First-principles data

crystal; symmetry; case; measured; method; remark; result
K8CaSe9; P1; close pair; -; PET-MAD-S 1.6 (machine-learned potential); -; pair binding energy (negative = bound) 0.650 eV
tetragonal YTaO4; I4_1/amd; -; YTaO4 (M' monoclinic, P2/c): formation enthalpy -2067 kJ/mol (powder, 298 K, oxide melt solution calorimetry with literature oxide enthalpies); HSE06; -; formation energy per atom -3.3 eV/atom
cubic Rb2PtH6(110); Fm-3m; thickness t = 6.0 Å; -; HSE06; -; calculated bandgap energy 5.0 eV
CsHgBrI2; P21/m; (100) surface, 7.8 Å film; -; HSE06; -; valence band maximum below the vacuum level 6.5 eV
monoclinic K2YSbSe4; P2/m; P replacing Se (next to 1 Sb and 2 Y), sublattice concentration 1/16; -; LDA; doubtful: it includes the strain energy of another functional's geometry; energy of substitution 2.5 eV
akimotoite (MgSiO3); R-3; Cr replacing Mg, sublattice concentration 1/8; undoped MgSiO3 (enstatite, Pbca): band gap 8.8 eV (300 K, normal-incidence specular reflectance); mBEEF; doubtful: the run may have ended in a false, metastable or unconverged electronic or spin state; "calculated largest energy gap near the Fermi level 2.347 eV; calculated gap between the highest occupied and lowest unoccupied levels 0.000 eV"
rhombohedral Ta2CrMn3; R-3m; -; -; SevenNet-l3i5 (machine-learned potential); -; "modulus of rigidity (Hill average) 56.79 GPa; isotropic Young's modulus in the Voigt–Reuss–Hill (VRH) scheme 156.3 GPa; C11 290.3 GPa; C12 183.3 GPa; C13 157.8 GPa; C33 315.7 GPa"
hexagonal LaPO4; P6_222; neutral O self-interstitial, 36-atom simulation cell, with respect to the elemental phases; -; HSE06; -; energy of formation 2.0 eV
SnGe3; R-3m; Al substituting for Sn, 1 in 8; -; LAK; -; density of states within about 0.4 eV of the Fermi energy 0.128 states/eV per atom
tetragonal Cd4MnS4Se(100); I-4; thickness t = 13.8 Å; -; HSE06; -; magnetic moment per atom 0.5 μB/atom
trigonal Ti6CoS2; P31m; neutral Ti monovacancy (12-fold site), 27-atom simulation cell, with respect to the elemental phases; -; r2SCAN+rVV10; -; energy of formation 2.2 eV
Ba3In4Ge2; C2/m; -; -; PET-OMat-S (machine-learned potential); -; formation energy per atom -0.5 eV/atom
orthorhombic TaNb15; Cmmm; neutral Ta-on-Nb antisite (site 2 of 7), 32-atom host supercell; -; PBEsol; -; density of states within about 0.4 eV of the Fermi energy 1.396 states/eV per atom
monoclinic CaCdI4; C2/m; nanosheet, layer number N = 1; -; r2SCAN+D3(BJ); -; valence band maximum below the vacuum level 6.9 eV
orthorhombic ScAg2ZnF7; Imm2; Cu replacing Zn, sublattice concentration 1/4; -; PBEsol; -; "net spin magnetic moment per cell 1 μB; max. atomic spin moment ms 0.720 μB"
tetragonal PtGaSi(100); P4/nmm; thickness t = 10.3 Å; -; PBEsol; doubtful; density of states within about 0.2 eV of the Fermi energy 0.382 states/eV per atom
monoclinic Y6Sb5Se; C2/m; As replacing Sb (site 2 of 3), sublattice concentration 1/15; -; r2SCAN+SOC; -; density of states within about 0.4 eV of the Fermi energy 0.214 states/eV per atom
M-type GdTaO4; C2/c; Hf replacing Gd, sublattice concentration 1/4; -; HSE06; -; "calculated largest energy gap near the Fermi level 4.463 eV; calculated gap between the highest occupied and lowest unoccupied levels 0.544 eV; net spin magnetic moment per cell 20 μB; max. atomic spin moment ms 6.933 μB"
MgZrPd2; Fm-3m; -; -; PBEsol+DMFT; -; "largest persistent d-electron local moment in the paramagnet 0.008 μB; largest unscreened (instantaneous) d-shell local moment 0.703 μB; effective mass enhancement 1.008"
monoclinic Ti2MnTe6; C2/m; -; -; PBEsol+DMFT; -; "largest persistent d-electron local moment in the paramagnet 3.342 μB; largest unscreened (instantaneous) d-shell local moment 3.533 μB"
orthorhombic CrMnO4; Cmcm; Sc replacing Cr, sublattice concentration 1/6; -; r2SCAN; not the ground state; "net spin magnetic moment per cell 27 μB; max. atomic spin moment ms 3.703 μB"
ScRuCo2C; P4/mmm; -; -; MACE-MPA-0 (machine-learned potential); -; bulk modulus B 176 GPa
cubic Li2ZnSi; F-43m; -; -; PBEsol; -; lowest zone-centre optic mode frequency (negative when imaginary) 226.9 cm⁻¹
orthorhombic WPd3; Fmmm; -; -; HSE06; -; calculated bandgap energy 0.0 eV